Simulation summary

At the PET-MAD-S 1.6+D3(BJ) (machine-learned potential) level, GeSi2N4 (Cc) (-0.8% uniaxial strain along [010]) shows an energy relative to the unstrained structure of 0.767 meV per atom and a uniaxial stress (tension positive) of -3.012 GPa.
At the PET-OMat-S (machine-learned potential) level, ordered Sb₁.₅P₁.₅AsGa (R3m) shows a volume of 29.3 Å3/atom.
At the PET-OMat-S (machine-learned potential) level, CdFeO₂ (P4/mmm) shows a volume of 12.7 Å3/atom.
At the PBE0@PBE level, β-tridymite SiO₂ ((0001) in-plane biaxial strain of +2.4%, no out-of-plane cell relaxation) shows a calculated lowest direct band-gap energy E_dir of 7.721 eV. When unstrained SiO2 (P42/mnm) is measured, the optical gap is 8.75 eV (single crystal, 290 K, optical absorption threshold).
According to DFT-PBE, YNbO₄ (P2₁) (at 1.5 gigapascals) has a calculated band gap of 2.56 eV. In experiments on YNbO4 (C2/c) at ambient pressure, the band gap is 4.1 eV.
According to revPBE, ordered ReSe₀.₅Te₁.₅ (P3m1) has a DOS within ~0.2 eV of E_F of 0.724 states/eV per atom, a spin polarization around the Fermi energy of 34.97 % and a max. atomic spin moment m_s of 0.780 μ_B.
At the DFT-PBEsol level, TaNbCN (R3m) shows a DOS within ~0.2 eV of E_F of 0.294 states/eV per atom, an avg. Fermi velocity v_F of 7.786 10⁵ m/s and a total energy with respect to the Pm structure of -29.82 meV per atom.
At the HSE06@PBE level, ordered Sn₀.₂₅Ge₀.₇₅S (Cm) shows a calculated band gap of 0.71 eV. Measurements on Sn0.25Ge0.75S (Pnma) find a band gap of 1.4 eV (nanostructure, diffuse reflectance).
According to SevenNet-l3i5+D3(BJ) (machine-learned potential), HfSnS₄ (P2/m) (biaxial ε_∥ = -1.5%, (100) plane) has a volume of 21.7 Å3/atom.
At the DFT-PBEsol level, zinc-blende InBi ((110) in-plane biaxial strain of +3%, no out-of-plane cell relaxation) shows an average distance from each atom to its closest neighbor of 2.953 angstrom, a smallest first-neighbour distance of bismuth of 2.953 angstrom and a first-shell Bi bond distance (max.) of 2.968 angstrom.
At the PW91 level, AlBN₂ (Cm) ((001) in-plane biaxial strain of +1%, no out-of-plane cell relaxation) shows a calculated band gap of 2.34 eV.
At the PET-MAD-S 1.6 (machine-learned potential) level, Al3PAs2 (P3m1) (+1% biaxial strain in the (0001) plane, other dimensions held) shows an energy relative to the unstrained structure of 2.412 meV per atom and an average in-plane stress (tensile positive) of 1.713 GPa.
At the PET-OMat-S (machine-learned potential) level, ordered In₀.₅Al₀.₅YN₂ (P-4m2) shows a Voigt–Reuss–Hill shear modulus of 45.32 GPa, an E_VRH of 120.7 GPa, a second-order elastic constant C11 of 214.7 GPa, a second-order elastic constant C12 of 125.5 GPa, a second-order elastic constant C13 of 103.1 GPa and a second-order elastic constant C33 of 105.8 GPa.
According to SevenNet-0 (machine-learned potential), ZrW2TiSi4 (Pmm2) (+1% biaxial strain in the (100) plane) has a volume of 15.8 Å3/atom.
At the DFT-PBEsol level, a 2D slab of TiSnSSe₃ shows a DOS within ~0.2 eV of E_F of 0.193 states/eV per atom.
According to DFT-PBEsol, Ca₄ScNbSe₈ (C2/m) has a formation enthalpy of -1.50 eV/atom.